Calculated properties

MnTe$_3$V (P2$_1$/m, monoclinic); DFT-HSE06; calculated energy band gap: 0.00 eV
NbRh$_2$Sc (P4/mmm, tetragonal); DFT-r2SCAN; unscreened Drude plasma energy: 5.53 eV; smallest principal Drude plasma energy ħω_p: 5.23 eV; lowest plasmon energy: 11.87 eV; −ε′/ε″ (633 nm): 0.16; solar absorptance at zero transmittance: 39 %; daylight transmittance of a 10 nm film: 22 %
Pd$_4$Zr$_3$ (R$\bar{3}$, rhombohedral); DFT-r2SCAN; ε$_1$ at 633 nm: -1.4; absorptive part ε$_2$ of the complex permittivity for 633 nm light: 15
NaV5Se8 (Cm); DFT-r2SCAN; convex hull distance ΔE$_{hull}$: 19 meV per atom; atomization energy per atom: 4.22 eV atom⁻¹; crystallographic density D$_x$: 5.14 g/cm³
Ca5Pd2Ag (I4/mcm); DFT-r2SCAN; unscreened Drude plasma energy: 2.88 eV; lowest plasmon energy: 9.28 eV; −ε′/ε″ (633 nm): 1.0; solar absorptance at zero transmittance: 35 %; daylight transmittance of a 10 nm film: 46 %; width of the hyperbolic region: 0.00 eV
V12WAl3 (Pmmm); DFT-r2SCAN; principal EFG component V$_{zz}$ at the W site: -5.66 ×10²¹ V/m²; electric field gradient asymmetry η at the tungsten nucleus: 0.81
Dy3Pt2Ga9 (Immm); DFT-r2SCAN; unscreened Drude plasma energy: 4.07 eV; smallest principal Drude plasma energy ħω_p: 2.80 eV; lowest plasmon energy: 14.85 eV; solar absorptance at zero transmittance: 42 %; daylight transmittance of a 10 nm film: 18 %; width of the hyperbolic region: 0.00 eV
FeKMo$_2$O$_8$ (P$\bar{3}$m1, trigonal); r2SCAN+U; average K Bader charge: 0.89 e; average Fe Bader charge: 2.06 e; average Mo Bader charge: 2.78 e; average O Bader charge: -1.06 e
Ba$_2$IrO$_6$Ru (R$\bar{3}$m, rhombohedral); DFT-r2SCAN; barium 5p occupation number per atom: 5.9; DOS-weighted average of E − E$_{VBM}$ over occupied Ba 5p states: -12.28 eV; ruthenium 4d occupation number per atom: 5.8; DOS-weighted average of E − E$_{VBM}$ over occupied Ru 4d states: -4.34 eV; iridium 5d occupation number per atom: 6.8; DOS-weighted average of E − E$_{VBM}$ over occupied Ir 5d states: -3.53 eV
SrCa3IrO6 (C2); DFT-r2SCAN; shear modulus of elasticity: 48.8 GPa; Young's modulus: 128 GPa; Poisson's ratio ν: 0.32; crystallographic density D$_x$: 5.64 g/cm³; modulus of hydrostatic compression: 115 GPa; Ranganathan–Ostoja-Starzewski anisotropy index: 1.1
C$_4$H$_2$O$_4$Pb (P2$_1$/c, monoclinic); r2SCAN+rVV10; cell volume per atom: 11.6 A^3/atom [expt.: volume 12.17 Å³/atom (293 K, diffraction)]
AsLa$_4$P$_2$Te (P2/m, monoclinic); r2SCAN+rVV10; Te 5p projected DOS at the Fermi level (states/eV per Te atom): 0.053
SrMg4Zn (Pmma); DFT-r2SCAN; principal EFG component V$_{zz}$ at the Sr site: 3.20 ×10²¹ V/m²; electric field gradient asymmetry η at the strontium nucleus: 0.24; magnitude of C$_Q$(Sr): 23.6 MHz; highest nuclear quadrupole resonance frequency of strontium: 3.92 MHz; principal EFG component V$_{zz}$ at the Zn site: -1.69 ×10²¹ V/m²; electric field gradient asymmetry η at the zinc nucleus: 0.79
Bi$_8$K$_2$S$_{13}$ (C2/m, monoclinic); r2SCAN+rVV10; principal EFG component V$_{zz}$ at the K site: 1.14 ×10²¹ V/m²; electric field gradient asymmetry η at the potassium nucleus: 0.82; magnitude of C$_Q$(K): 1.66 MHz; highest nuclear quadrupole resonance frequency of potassium: 0.921 MHz
SrCuMg(PO4)2 (P-1); DFT-r2SCAN; bulk modulus divided by modulus of rigidity: 1.83; longitudinal speed of sound: 6.41 km/s; transverse elastic wave velocity v$_t$: 3.60 km/s; average sound velocity: 4.01 km/s; θ$_D$: 528 K; amorphous limit of the lattice thermal conductivity: 1.5 W/m-K
Fe$_4$Hf$_3$Ta (P4/mmm, tetragonal); DFT-r2SCAN; logarithmic volume derivative of the magnetic moment: 2.56; modulus of hydrostatic compression: 171 GPa